- NiTi$_3$ (space group I4/mmm): DFT-r2SCAN calculated band gap 0.0 eV
- Ti4Co3IrSb4 (space group P-43m): PET-OMat-S (machine-learned potential) G$_H$ 69.81 GPa, Hill Young's modulus E$_H$ 178.2 GPa, elastic constant C$_{11}$ 237.8 GPa, elastic constant C$_{12}$ 80.60 GPa, elastic constant C$_{44}$ 64.51 GPa, Poisson's ratio ν$_H$ in the Hill approximation 0.277
- Mo$_3$Ta$_4$ (space group I4mm): EAM (force field) G$_H$ 84.48 GPa, Hill Young's modulus E$_H$ 224.3 GPa, energy difference ΔE with respect to the C2/m phase 30.47 meV/atom, Poisson's ratio ν$_H$ in the Hill approximation 0.327, polycrystalline longitudinal elastic wave velocity v$_l$ 4.809 km s⁻¹, speed of sound (shear waves, polycrystal) 2.437 km s⁻¹
- stannite Cu$_2$GeHgS$_4$ (space group I-42m), uniaxial strain ∥ [100]: +2%, transverse dimensions constant: DFT-HSE06 average nearest-neighbor distance 2.315 angstrom, shortest center-to-vertex distance in the Cu coordination polyhedron 2.346 angstrom, maximum first-shell bond length around copper 2.349 angstrom
- C$_{14}$H$_{14}$N$_4$O$_6$ (space group P-1): r2SCAN+D3(BJ) volume per atom 9 Å^3/atom [expt.: volume = 9.08 Å³/atom (100 K, diffraction)]
- AuK$_5$O$_2$Pt (space group P4/mmm): DFT-HSE06 (remark: doubtful: it includes the strain energy of another functional's geometry) formation energy per atom -0.8 eV atom⁻¹
- Au$_8$Li$_3$ (space group C2/m): DFT-PBEsol D(E) averaged from about 0.4 eV below to about 0.4 eV above E$_F$ 0.258 states/eV per atom
- C28F14O6 (space group P21/c): HSEsol calculated smallest valence-to-conduction band gap at the same k-point 1.644 eV
- AgCa$_4$Pt (space group C2/c), +0.8% equibiaxial strain in (001): DFT-PBEsol D(E) averaged from about 0.4 eV below to about 0.4 eV above E$_F$ 0.645 states/eV per atom, strain energy 0.499 meV/atom, average in-plane stress (σ$_{xx}$ + σ$_{yy}$)/2 (tensile > 0) 0.474 GPa
- Ga6Se5S (space group P3m1): PET-OMAD-S+D3(BJ) (machine-learned potential) formation energy per atom -0.5 eV atom⁻¹
- Hg$_3$S$_2$Se (space group P6$_3$mc), at p = 2 GPa: optB86b-vdW reflectance R at λ = 589 nm 29.34 %, RI at 589 nm 3.139, extinction coefficient at 589 nm 0.800, RI at 193 nm 1.978, extinction coefficient at 193 nm 1.959
- cubic potassium hexachlorostannate (space group Fm-3m): PET-OMat-S (machine-learned potential) G$_H$ 5.88 GPa, Hill Young's modulus E$_H$ 14.99 GPa, elastic constant C$_{11}$ 16.95 GPa, elastic constant C$_{12}$ 8.17 GPa, elastic constant C$_{44}$ 7.15 GPa, Poisson's ratio ν$_H$ in the Hill approximation 0.275